Simulation summary

HSE06 predicts that Ba2ScHfO6 (Fm-3m) has a DOS near EF (about ±0.2 eV) of 0.515 states/eV per atom.
PBEsol predicts that CdZn₄SeTe₄ (R3m, rhombohedral) has an elastic modulus C13 of 30.72 GPa, an elastic modulus C33 of 93.15 GPa, an elastic modulus C44 of 18.56 GPa, a Poisson's ratio (Hill) of 0.311, a polycrystalline longitudinal sound velocity of 3.698 km s⁻¹ and a polycrystalline shear wave velocity of 1.938 km s⁻¹.
HSE06 predicts that Ti2N (P-3m1) (on the lattice of Hf2N) (remark: doubtful: a control may not isolate what it is meant to, or may not be quite as described) has a DOS near EF (about ±0.2 eV) of 0.558 states/eV per atom.
HSE06+D3(BJ) predicts that PoSe₂ (C2/m, monoclinic) has an atomic volume of 27.1 Å^3/atom.
SevenNet-l3i5 (machine-learned potential) predicts that BaTeF₆ (C2/m, monoclinic) has a formation energy of -2.79 eV atom⁻¹.
LDA gives GaAlAsSb (P3m1, trigonal) an average electron effective mass of 0.12 m₀.
PET-MAD-S 1.6 (machine-learned potential) gives SnGe3 (R3m) an atomic volume of 26.1 Å^3/atom.
PBEsol gives the Fe-Al compound Fe₃Al (Fm3̄m, cubic) (remark: without LO-TO splitting) a highest optical phonon frequency at Γ of 369 cm^-1.
r2SCAN gives IrCu2 (C2/m) (remark: without LO-TO splitting) a highest optical phonon frequency at Γ of 246 cm^-1.
PET-OMat-S+D3(BJ) (machine-learned potential) predicts that BaAlGaSe₄ (barium aluminum gallium selenide) (Ama2, orthorhombic) (+3% uniaxial strain along [001]) has a total energy per atom referenced to zero strain of 5.255 meV/atom and a uniaxial stress σ (positive in tension) of 1.986 GPa.
optB88-vdW predicts that BaSr2CaS4 (P2/m) has an orientationally averaged effective hole mass (harmonic average) of 0.523 m₀.
In the lab, unstrained Ti3Cu4 (I4/mmm) shows an ordered moment of 0.17 μB (single crystal, for Ti, 5 K, single-crystal neutron diffraction). PBEsol predicts that the Ti-Cu compound Ti₃Cu₄ (I4/mmm, tetragonal) (-2% biaxial strain in the (001) plane) has a DOS near EF (about ±0.2 eV) of 0.523 states/eV per atom, a spin polarization P close to the Fermi level of 0.99 %, a maximum atom-resolved spin moment of 0.280 μ_B, a total energy per atom referenced to zero strain of 7.209 meV/atom and a mean in-plane stress σ∥ (positive = tensile) of -4.115 GPa.
In experiments on Y2O3 (Ia-3), the volume is 14.90 Å³/atom (295 K, diffraction). r²SCAN+D3(BJ) gives Y2O3 (P63/mmc) an atomic volume of 15.1 Å^3/atom.
PET-OMAD-S (machine-learned potential) predicts that the Nb-Mo compound NbMo₇ (Cmmm, orthorhombic) has a lowest zone-center optical phonon frequency (negative if imaginary) of 158.0 cm^-1.
LDA gives Na₂Li₂ZrO₄ (sodium lithium zirconium oxide) (C2/m, monoclinic) an average electron effective mass of 0.62 m₀.
HSE06 predicts that SrSF (C2/m, monoclinic) (remark: without LO-TO splitting) has a highest optical phonon frequency at Γ of 524 cm^-1.